First-principles data

crystal	symmetry	case	theory	remark	result	experimental value
Rb2InBiI6	R-3	-3.6% biaxial strain in the (11-20) plane, other dimensions held	DFT-r2SCAN	-	strain energy per atom 8.565 meV/atom; average of the two in-plane principal stresses (tension taken as positive) -0.945 GPa	-
tetragonal HfZrZnAg	P4mm, tetragonal	-	DFT-r2SCAN	-	formation enthalpy -0.12 eV per atom	-
orthorhombic Sr<sub>2</sub>PtO<sub>4</sub>	Cmmm, orthorhombic	-	DFT-PBEsol	without LO-TO splitting	ω<sub>max</sub>(Γ) 526 1/cm	-
In2S3	R-3c	+1.5% shear strain between [0001] and [1-100]	DFT-r2SCAN	-	strain energy per atom 0.350 meV/atom; σ<sub>shear</sub> 0.335 GPa	-
tetragonal MgZn<sub>4</sub>STe<sub>4</sub>	I-4, tetragonal	-	r2SCAN+D3(BJ)	-	formation enthalpy -0.69 eV per atom	-
tetragonal NbBiO<sub>5</sub>	P4/n, tetragonal	-	DFT-PBEsol	doubtful: the gap is so narrow that the bands may be inverted	directionally averaged hole effective mass (harmonic mean) 2.880 m0	-
orthorhombic Cu<sub>2</sub>GeSe<sub>3</sub>	-	biaxially strained by +1% in the (010) plane	r2SCAN+SOC	-	density of states N(E) averaged over approximately E<sub>F</sub> ± 0.2 eV 0.142 states/eV per atom	-
Mg2SnSiP4	I-4	-	AK13	-	directionally averaged hole effective mass (harmonic mean) 0.595 m0	-
cubic LiTiPdAl	F-43m, cubic	-	WC	-	atomic volume 14.2 A^3/atom	-
Te4AsP3I4	P3m1	-	PET-OMat-S+D3(BJ) (machine-learned potential)	-	bulk modulus B<sub>0</sub> 27 GPa	-
hexagonal TaRh<sub>3</sub>	P6<sub>3</sub>/mmc, hexagonal	-	DFT-PBEsol	-	lowest zone-centre optic mode frequency (negative when imaginary) 107.4 1/cm	-
ScIr2Ga	Fm-3m	-	DFT-r2SCAN	-	calculated band gap E<sub>g</sub> 0.00 eV	-
monoclinic AuGeTe<sub>4</sub>	C2/m, monoclinic	biaxially strained by -1.2% in the (010) plane	rev-vdW-DF2	-	atomic volume 27.5 A^3/atom	-
Sn2TiO4	P-3m1	-	MACE-MPA-0 (machine-learned potential)	-	bulk modulus B<sub>0</sub> 65 GPa	-
cubic Ba<sub>2</sub>ZrPbO<sub>6</sub>	Fm-3m, cubic	ε_[111] = +1%, uniaxial	PET-MAD-S 1.6 (machine-learned potential)	-	atomic volume 15.4 A^3/atom	-
tetragonal GeS<sub>2</sub>	P4<sub>2</sub>/nmc, tetragonal	+1.2% [100]/[001] shear strain	DD-RSH-CAM	-	calculated minimum direct band gap 2.939 eV	-
chalcopyrite MgSiAs<sub>2</sub>	I-42d, tetragonal	-	DFT (LDA)	-	calculated band gap E<sub>g</sub> 1.40 eV	optical gap 1.83 eV (at an unstated temperature)
A15 Mo<sub>3</sub>Ga	-	-	DFT-PBEsol	-	density of states N(E) averaged over approximately E<sub>F</sub> ± 0.4 eV 0.430 states/eV per atom; modulus of rigidity (Hill average) 127.5 GPa; E<sub>Hill</sub> 326.8 GPa; elastic stiffness c11 462.5 GPa; elastic stiffness c12 142.9 GPa; elastic stiffness c44 109.6 GPa	-
α-AgAlO<sub>2</sub>	-	-	B3PW91	-	calculated band gap E<sub>g</sub> 3.18 eV	band gap 3.2 eV (3-layer polytype, powder, diffuse reflectance)
monoclinic Cs<sub>2</sub>Au<sub>6</sub>Se<sub>3</sub>S	Cm, monoclinic	-	PET-MAD-S 1.6 (machine-learned potential)	-	formation enthalpy -0.53 eV per atom	-
tetragonal CsRb<sub>3</sub>S<sub>2</sub>	P-4m2, tetragonal	-	DFT (LDA)	-	directionally averaged hole effective mass (harmonic mean) 2.165 m0	-
monoclinic MoCu<sub>2</sub>Al	P2/m, monoclinic	at the lattice parameters of TiCu<sub>2</sub>Al	DFT (LDA)	doubtful	average v<sub>F</sub> 3.345 10⁵ m/s	-
monoclinic Be<sub>2</sub>SnGeP<sub>2</sub>As<sub>2</sub>	C2, monoclinic	-	DFT-r2SCAN	-	a 7.635 angstrom; unit cell dimension b 10.87 angstrom; length of lattice vector c 5.398 angstrom; mass density 4.412 g/cm3; mean nearest-neighbour (NN) spacing 2.269 angstrom; angle between the a and c axes of the conventional cell 134.9 °	-
orthorhombic Cs<sub>3</sub>AgF<sub>4</sub>	Immm, orthorhombic	-	DFT-PBEsol	-	average ε<sub>∞</sub> 2.669; directionally averaged long-wavelength refractive index 1.634	-
rhombohedral Pb<sub>5</sub>Se<sub>4</sub>Te	R-3m, rhombohedral	P = 8 GPa	DFT-PBEsol	without LO-TO splitting	ω<sub>max</sub>(Γ) 170 1/cm	-
rhombohedral ScAl<sub>2</sub>Ga<sub>2</sub>N<sub>5</sub>	R3m, rhombohedral	-	mBEEF	doubtful	m<sub>e</sub>* 0.28 m0	-
orthorhombic Cs<sub>2</sub>CaClI<sub>3</sub>	Immm, orthorhombic	-	DFT-r2SCAN	-	formation enthalpy -2.12 eV per atom	-
trigonal TaWS<sub>3</sub>Te	P3m1, trigonal	uniaxial [1-100] strain of +3%, laterally clamped	AM05	-	calculated band gap E<sub>g</sub> 0.00 eV	-
EuGe2-type BaSi<sub>2</sub>	-	ε_[11-20] = -0.8%, uniaxial	DFT-PBEsol	-	electron-phonon coupling constant λ 0.412; electronic MFP λ<sub>e</sub> (T = 300 K) 8.005 nm	-
tetragonal TiVTa<sub>6</sub>	P4/mmm, tetragonal	-	PET-MAD-S 1.6 (machine-learned potential)	-	modulus of rigidity (Hill average) 40.31 GPa; E<sub>Hill</sub> 110.2 GPa; elastic stiffness c11 197.6 GPa; elastic stiffness c12 99.44 GPa; elastic stiffness c13 120.3 GPa; elastic stiffness c33 171.2 GPa	-
hexagonal SiSn	P6<sub>3</sub>mc, hexagonal	biaxially strained by -1% in the (0001) plane	MACE-MPA-0 (machine-learned potential)	without LO-TO splitting	ω<sub>max</sub>(Γ) 311 1/cm	-
rhombohedral Al<sub>5</sub>P<sub>3</sub>BiSb	R3m, rhombohedral	+3.6% [1-100]/[0001] shear strain	r2SCAN+rVV10	-	density of states N(E) averaged over approximately E<sub>F</sub> ± 0.2 eV 0.054 states/eV per atom	-